Computed values

r2SCAN gives Cd3BeSeTe3 in R3m a V/N of 30.4 Å³ per atom. In experiments on IrO2 (P42/mnm), the volume is 10.68 Å³/atom (diffraction). PBEsol predicts that IrO2 in P42/mnm has a V/N of 10.5 Å³ per atom. vdW-DF-C09 predicts that rhombohedral Mg₂Pb₂SnS₅ (magnesium lead tin sulfide) in R3m, #160 (-1.2% axial strain in the [0001] direction) has a V/N of 22.5 Å³ per atom. r2SCAN+D4 gives monoclinic Rb₂Ag₂ThO₄ (rubidium silver thorium oxide) in C2/m, #12 a V/N of 19.3 Å³ per atom. HSE06 gives tetragonal YPt₃P (yttrium platinum phosphide) in P4mm, #99 a V/N of 17.2 Å³ per atom. PET-MAD-S 1.6 (machine-learned potential) gives monoclinic Al₅P₂SbAs₂ in C2, #5 a V/N of 23.1 Å³ per atom. r2SCAN gives RbMgAsCl6 in P312 a V/N of 30.0 Å³ per atom. r2SCAN predicts that hexagonal SrZn₂Ag₃ intermetallic in P6/mmm, #191 has a V/N of 20.3 Å³ per atom. As measured, Li3P (P63/mmc) at ambient pressure has a volume of 14.63 Å³/atom (167 K, diffraction). LDA gives hexagonal Li3P in P63/mmc (at 3 GPa) a V/N of 12.9 Å³ per atom. r2SCAN predicts that tetragonal SrCo₂Ge₂ (strontium cobalt germanide) in I4/mmm, #139 has a V/N of 17.5 Å³ per atom. In the lab, Rb2LiGaF6 (R-3m) shows a volume of 14.17 Å³/atom (diffraction). PBEsol gives cubic Rb₂LiGaF₆ (rubidium lithium gallium fluoride) in Fm-3m, #225 a V/N of 13.6 Å³ per atom. HISS gives monoclinic B₂Al₂NAs₃ in C2, #5 a V/N of 14.5 Å³ per atom.